DFT results

| Formula | Space group | System | Theory | Computed band gap [eV] | experiment |
|---|---|---|---|---|---|
| trigonal potassium pentavanadate | P31m | - | r2SCAN | 2.44 | - |
| Hg2SO4 | P2/c | - | HSE06+D3 | 3.35 | - |
| orthorhombic zirconium nitride fluoride | Pnma | - | HSE06 | 4.65 | - |
| FeTe2 | Pa-3 | - | HSE06 | 0.00 | FeTe2 (Pnnm): band gap = 0.35 eV (electrical transport) |
| tetragonal TaO(AsO4) | P4/n | - | r2SCAN | 4.16 | - |
| Na3Sc2O4F | R-3m | - | DD-r2SCANH | 7.71 | - |
| AgCuAl2Te4 | I-4 | - | HSE06+D3 | 2.32 | - |
| rhombohedral Ag3RhCl6 | R3 | start: r²SCAN | GW (G₀W₀@r2SCAN) | 3.06 | - |
| tetragonal NaInF4 | I41/amd | - | HSE06 | 5.96 | - |
| orthorhombic Nb3GaN | Cmcm | - | r2SCAN | 0.00 | - |
| Zn2GaSe3Br | P1 | - | r2SCAN+rVV10 | 1.97 | - |
| full-Heusler YPd2Bi | - | - | r2SCAN+rVV10 | 0.00 | - |